rock-salt ZrN (Fm-3m), (001) surface, 6.8 Å film / PBE+rVV10L / density of states within about 0.2 eV of the Fermi level: 0.335 states/eV per atom
AlInP2 (P3m1), Si-on-Al substitution (Si_Al), 1 of 9 replaced / PBE+D3 (remark: doubtful) / net spin moment of the cell: 0.007 μB / largest spin moment on one atom: 0.000 μB
HfO6SnSr2 (C2/m), Pb-on-Sn substitution (Pb_Sn), 1 of 4 replaced / SevenNet-l3i5 (machine-learned potential) / substitution energy: 2.81 eV
CSi3 (P-4m2), neutral C vacancy defect (v_C), silicon-rich, 32 atoms/cell / PET-OMat-S (machine-learned potential) / formation energy: 1.98 eV
Al2CaGa2O7 (P-1) / DFT (PBE) / density: 3.571 g/cm³ / mean distance to the nearest neighbour: 1.829 Å / lattice constant a: 5.586 Å / lattice constant b: 7.949 Å / lattice constant c: 8.001 Å / mean distance from Ga to its 4 nearest neighbours: 1.869 Å
orthorhombic NiGe (Pnma), (010) surface, 5.2 Å film / PET-OMAD-S (machine-learned potential) / surface energy: 1.65 J/m2
AgAu (P-6m2), (11-20) surface, t_film = 10.1 Å / DFT (PBE) / work function: 4.54 eV
Co2InLi3O6 (C2/m) / DFT (PBEsol) / formation energy: -1.60 eV/atom
2H-AlN, (11-20) surface, t_film = 6.3 Å / HSE06@PBE / calculated band gap: 4.02 eV [experiment: bulk AlN (wurtzite, P63mc): band gap 6.1 eV (single crystal, 1.7 K, optical reflectance plus estimated exciton binding energy)]
Nb3S4 (P63/m), neutral He interstitial, 28-atom cell, S-rich / MACE-MPA-0 (machine-learned potential) / formation energy: -0.23 eV
PbS2Ta (P63/mmc), Sb-on-Pb substitution (Sb_Pb), 1 of 8 replaced / MS2 (remark: doubtful) / density of states within about 0.4 eV of the Fermi level: 0.336 states/eV per atom
rh-In2O3, N-on-O substitution (N_O), 16.7% N substitution / r2SCAN meta-GGA / net spin moment of the cell: 1 μB
GeMn2Si (P21), (100) surface, t_film = 13.9 Å / DFT (PBE) / surface energy: 1.46 J/m2
AuCuSn2 (P-3m1) / SevenNet-0 (machine-learned potential) (remark: without LO-TO splitting) / highest zone-center phonon: 168 cm-1
Al, thin film exposing the (001) face, ~10 Å thick, outermost Al replaced by Ni / PBEsol+SOC / work function: 4.54 eV
BiSb3Se6, Ti-on-Sb substitution (Ti_Sb) (site 1 of 3) in a sheet, 1 of 6 replaced / TPSS (remark: doubtful: the moment doesn't fit the electron count, so bands are partly filled on this k-mesh) / calculated widest gap near the Fermi level: 0.651 eV / calculated gap between filled and empty levels: 0.000 eV
Ga3AlSb2As2 (P-4m2), Pb substituting for Al, 1 in 4 / PBE+D3 (remark: doubtful: it includes the strain energy of another functional's geometry) / substitution energy: 1.15 eV
C49 HfSi2 (Cmcm) / DFT (PBEsol) / lattice constant a: 3.659 Å / lattice constant b: 14.39 Å / lattice constant c: 3.643 Å [experiment: a = 3.677, b = 14.55, c = 3.649 Å (X-ray diffraction, on the paper's own axes)]
WC-type NbN (P-6m2) / DFT (PBEsol) / formation energy: -1.38 eV/atom [experiment: NbN (hexagonal): formation enthalpy -56.8 kcal/mol]
CSi7 (P3m1) / DFT (PBEsol) (remark: doubtful: it includes the strain energy of another functional's geometry) / energy of mixing from C and Si in the P63/mmc structure: 225.6 meV/atom
rhombohedral BiFeO3, Sn-on-Bi substitution (Sn_Bi), 1 of 6 replaced / DFT (PBEsol) (remark: doubtful) / net spin moment of the cell: 0.060 μB / largest spin moment on one atom: 3.623 μB
As4In5P (R3m), (11-20) surface, t_film = 4.3 Å / WC / electron affinity: 3.46 eV
CdHg5SeS5 (Pm) / SevenNet-0+D3(BJ) (machine-learned potential) / highest zone-centre vibration of the computed cell: 277.9 cm⁻¹ / energy of mixing from CdHg5S6 and CdHg5Se6 in the Pm structure: 6.231 meV/atom
Si2TiW (Imm2), (100) surface, t_film = 4.6 Å / DFT (PBEsol) / work function: 4.12 eV